According to EAM (force field), Ti2WNi in P4/mmm has a mean atomic volume of 15.6 Å^3/atom.
According to rVV10, Ta2Pt3S2Se8 in C2/m has a mean atomic volume of 22.1 Å^3/atom.
At the r2SCAN meta-GGA level, Au7Cu2 in P-62m shows a mean atomic volume of 16.4 Å^3/atom.
According to MACE-MPA-0 (machine-learned potential), Mo6CuPt in Pm-3 has a mean atomic volume of 15.4 Å^3/atom.
According to rev-vdW-DF2, In2Te5 in Cmc2_1 has a mean atomic volume of 34.7 Å^3/atom. In the lab, In2Te5 (C2/c) shows a volume of 35.19 Å³/atom (diffraction).
At the PET-OMAD-S (machine-learned potential) level, LiAuC2 in P-6m2 shows a mean atomic volume of 15.8 Å^3/atom.
At the DFT (PBEsol) level, Hg5S2Te3 in I-4m2 shows a mean atomic volume of 30.6 Å^3/atom.
According to HSE06 hybrid DFT, HC2N3 in Cmc21 has a mean atomic volume of 5.7 Å^3/atom.
At the PBEsol+D3 level, BeH2 in I-42d shows a mean atomic volume of 7.0 Å^3/atom. Experimentally, BeH2 (Ibam) has a volume of 8.09 Å³/atom (diffraction).
According to r2SCAN meta-GGA, Rh3Mg2Ga in P4/mmm has a mean atomic volume of 14.3 Å^3/atom.
At the PET-MAD-S 1.6 (machine-learned potential) level, Ca2Al3Se6 in C2/m shows a mean atomic volume of 23.0 Å^3/atom.
According to SevenNet-l3i5 (machine-learned potential), GdNbO4 in P2/c has a mean atomic volume of 13.0 Å^3/atom.
According to PET-MAD-S 1.6 (machine-learned potential), Ge9C in Imm2 has a mean atomic volume of 20.3 Å^3/atom.
At the SevenNet-0 (machine-learned potential) level, La4Y4Sn3GeO2 in Amm2 shows a mean atomic volume of 26.8 Å^3/atom.
At the DFT (PBEsol) level, Ti4NbN4 in I4/m shows a mean atomic volume of 10.5 Å^3/atom.
According to HSE12s+SOC, LaAl2Si2 in Fmmm has a mean atomic volume of 19.2 Å^3/atom.
According to DFT (PBEsol), BaRhSbF in P4/nmm has a mean atomic volume of 22.1 Å^3/atom.
According to HSE06 hybrid DFT, CsTiSe2 in C2/c has a mean atomic volume of 36.6 Å^3/atom.
At the DFT (PBEsol) level, NiCo3Ru in Cmcm shows a mean atomic volume of 10.9 Å^3/atom.
According to PET-MAD-S 1.6 (machine-learned potential), BaMgAuGa2 in Imm2 has a mean atomic volume of 23.6 Å^3/atom.
According to r2SCAN meta-GGA, K4ThO4 in C2/m has a mean atomic volume of 20.9 Å^3/atom.
At the DFT (PBEsol) level, epsilon-HFeO2 in Pmn2_1 (remark: doubtful) shows a mean atomic volume of 6.8 Å^3/atom. As measured, HFeO2 (Pmn21) has a volume of 8.19 Å³/atom (diffraction).
At the HSE06 hybrid DFT level, Y3Ga2SnGe in Cm shows a mean atomic volume of 23.4 Å^3/atom.
According to DFT (PBEsol), Sr3LaMgIn3 in R3m has a mean atomic volume of 31.7 Å^3/atom.
At the DFT (PBEsol) level, KMnCl3 in P21/m (remark: not the ground state) shows a mean atomic volume of 30.4 Å^3/atom.
According to PET-OMat-S (machine-learned potential), VCo in Pm-3m has a mean atomic volume of 12.2 Å^3/atom.
At the DFT (PBEsol) level, Ta2WMo6 in C2/m shows a mean atomic volume of 15.8 Å^3/atom.
At the DFT (PBEsol) level, Ru6Al5P in Immm shows a mean atomic volume of 12.9 Å^3/atom.
According to HSE06 hybrid DFT, La2P2SeS in Pnma has a mean atomic volume of 23.9 Å^3/atom.
According to DFT (PBEsol), Co3In2O8 in C2/m has a mean atomic volume of 10.4 Å^3/atom.
At the r2SCAN meta-GGA level, V4SiSb2 in I4/mcm shows a mean atomic volume of 16.1 Å^3/atom.
According to HISS, CrPd2Ag in P4/mmm has a mean atomic volume of 15.9 Å^3/atom.